First-principles data

When Li substituting for Sb in tetradymite-type Sb2SeTe2 (1 of 14 replaced) is calculated with r2SCAN+SOC (remark: doubtful: it includes the strain energy of another functional's geometry), the substitution energy is -0.95 eV.
When Br substituting for S (next to 4 Sn and 2 Sr) in SnSrS2 (Pmc2_1, No. 26) (1 of 16 replaced) is calculated with HSE06 (remark: doubtful: it includes the strain energy of another functional's geometry), the substitution energy is 0.67 eV.
When Mg substituting for Ti (site 1 of 2) in Ti4CrAlC2 (P-6m2) (6.25% Mg) is calculated with PBEsol+DMFT, the largest lasting moment of a d shell in the paramagnet is 3.850 μB and the largest instantaneous moment of a d shell is 4.043 μB.
When the (001) surface of Ni2PtF8 (C2/m) (4.2 Å film) is calculated with HSE06 (remark: not the ground state), the mean distance to the nearest neighbour is 1.933 Å, the distance between the film's outermost nuclei is 2.356 Å and the shortest distance between two atoms is 1.911 Å.
We ran HSE06 on a neutral Ag-on-Pt antisite (site 4 of 4) in Y2Pt9Ag (P4/mmm) (24-atom cell) and found that its density of states within about 0.4 eV of the Fermi level is 0.567 states/eV per atom.
We ran HSE06 on the (110) facet of GaCo4Sc5 (P4/mmm, No. 123) (thickness t = 8.8 Å) and found that its density of states within about 0.2 eV of the Fermi level is 0.344 states/eV per atom and its largest spin moment on one atom is 1.633 μB.
When Sr3Sc2Cu2O5Se2 (I4/mmm) is calculated with TM, the calculated widest gap near the Fermi level is 1.653 eV and the calculated gap between filled and empty levels is 1.653 eV. As measured, it has a band gap of 2.9 eV.
We ran r2SCANh on AlGaFe (I4mm, No. 107) and found that its calculated widest gap near the Fermi level is 0.834 eV and its calculated gap between filled and empty levels is 0.834 eV.
We ran r²SCAN on Al3NiCoRh (P3m1, No. 156) and found that its magnetic moment is 0.24 μB/atom.
We ran PBEsol+SOC on the (100) facet of InPd2Gd2 (P4/mbm, No. 127) (thickness t = 3.8 Å) and found that its surface energy is 1.32 J/m2.
When Ga substituting for Ni (next to 3 Co, 3 Cu and 6 Ni) in CoNiCu2 (P3m1) (12.5% Ga) is calculated with vdW-DF-cx, the density of states within about 0.4 eV of the Fermi level is 0.765 states/eV per atom, the spin polarisation near the Fermi level is -25.40 %, the net spin moment of the cell is 13.02 μB and the largest spin moment on one atom is 1.614 μB.
We ran PBEsol on the (100) facet of Cu5Co2 (Immm, No. 71) (thickness t = 6.1 Å) and found that its surface energy is 2.15 J/m2.
We ran PBEsol on the (010) facet of CdSiN2 (Pna2_1, No. 33) (thickness t = 10.0 Å) and found that its ionization potential is 5.73 eV.
When the (10-10) facet of Pt2CoO6 (P-31m, No. 162) (thickness t = 13.2 Å) is calculated with r²SCAN, the magnetic moment is 0.55 μB/atom.
When F substituting for B in alpha-MoB2 (P6/mmm) (1 in 16) is calculated with PET-MAD-S 1.6 (machine-learned potential), the substitution energy is 0.95 eV.
We ran r2SCAN+rVV10 on a two-dimensional (2D) nanosheet of NiSn2F6 and found that its largest spin moment on one atom is 1.751 μB.
We ran r2SCAN+D3(BJ)-ATM on a neutral missing In atom (site 2 of 5) in Ga3In5N8 (Pm, No. 6) (32-atom supercell, referenced to the pure elements) and found that its formation energy is 6.23 eV.
When Y6C2NTe3 (C2/m, No. 12) is calculated with PBEsol, the formation energy is -1.14 eV/atom.
When a neutral missing Cu atom in CuI2O6 (P2_1/m, No. 11) (36 atoms per supercell) is calculated with HSE06+D3(BJ) (remark: doubtful), the calculated widest gap near the Fermi level is 1.834 eV.
We ran LDA on a neutral O vacancy in SrPbTeO6 (P312) (27-atom cell, from the pure elements) (remark: doubtful: it includes the strain energy of another functional's geometry) and found that its formation energy is 2.97 eV.
When the (101) facet of Ni2PtSc3 (P4/mmm, No. 123) (thickness t = 12.0 Å) is calculated with HSE06, the work function is 3.36 eV.
We ran r²SCAN on Cl substituting for Se in HfGeSe (P4/nmm, No. 129) (1 of 16 replaced) and found that its lattice constant a is 3.705 Å, its lattice constant c is 8.229 Å, its mean distance from the doped site to its 5 nearest neighbours is 2.876 Å and its change in volume per atom is -0.047 %.
We ran r²SCAN on Pt substituting for Au in YRhAuAg (Pmmm) (1 in 8) (remark: doubtful) and found that its density of states within about 0.4 eV of the Fermi level is 0.139 states/eV per atom.
When LaBaTe2 (P4/mmm, No. 123) is calculated with PBEsol, the density of states within about 0.4 eV of the Fermi level is 0.512 states/eV per atom.